First-principles data

Cs$_2$PdZnBr$_6$ [I4/mmm, No. 139] was studied in PET-MAD-S 1.6 (machine-learned potential), where its volume equals 32.5 Å³ per atom.
Within DFT (r2SCAN), Ag3TlGa2S6 [I-4] (on the lattice of Ag3TlGa2Se6) is found to have a shear modulus (Hill average) of 18.81 GPa, a Young's modulus (Hill average) of 46.28 GPa, an elastic constant C11 of 46.16 GPa, an elastic constant C12 of 18.26 GPa and an elastic constant C13 of 20.61 GPa.
Experimentally, RbUO3 (Pm-3m) has a volume of 16.15 Å³/atom (diffraction). cubic perovskite RbUO$_3$ was studied in TM, where its volume equals 16.2 Å³ per atom.
Ru3Pt5 [Cmmm] (on the lattice of Ru3Ni5) was studied in DFT (r2SCAN), where its density of states within about 0.2 eV of the Fermi level equals 0.885 states/eV per atom.
Os$_2$Fe$_4$GaSn [Amm2, No. 38] ((010) in-plane biaxial strain of +1.2%) was studied in rVV10, where its net magnetic moment equals 1.17 μB per atom.
Mn$_2$Fe$_3$Pt$_2$Ni [Pmm2, No. 25] (9 GPa) was studied in SevenNet-0 (machine-learned potential) (remark: not the ground state; doubtful: it relaxed to a cell whose proportions differ from the given one's by over 8%), where its volume equals 11.9 Å³ per atom.
Within DFT (PBEsol), In5NAs2Sb2 [R3m] is found to have a computed band gap of 0.00 eV.
AuRhO$_2$ [R-3m, No. 166] was studied in hybrid DFT (HSE06), where its computed band gap equals 1.73 eV.